Computed values

r2SCAN predicts that CaLa2Zn (space group No. 123) (ε_biax = -1.6% in the (100) plane) has a V/N of 33.4 Å³ per atom.
rev-vdW-DF2 predicts that BGaNP (space group No. 156) (ε_biax = -1.5% in the (10-10) plane) has a V/N of 11.6 Å³ per atom.
GFN1-xTB (tight binding) predicts that CSi7 (space group No. 25) has a V/N of 18.8 Å³ per atom.
r²SCAN+D3(BJ) gives Al2O7Si2 (space group No. 12) a V/N of 9.7 Å³ per atom.
r2SCAN gives α-Sn (space group Fd-3m) a V/N of 35.4 Å³ per atom. Measurements on it find a volume of 34.19 Å³/atom (diffraction).
vdW-DF2 gives ordered BaPdSi1.5Ge1.5 (space group No. 5) a V/N of 23.6 Å³ per atom.
r2SCAN gives Cs3P (space group No. 191) a V/N of 64.7 Å³ per atom.
r²SCANh gives Be4NaP3 (space group No. 166) a V/N of 14.3 Å³ per atom.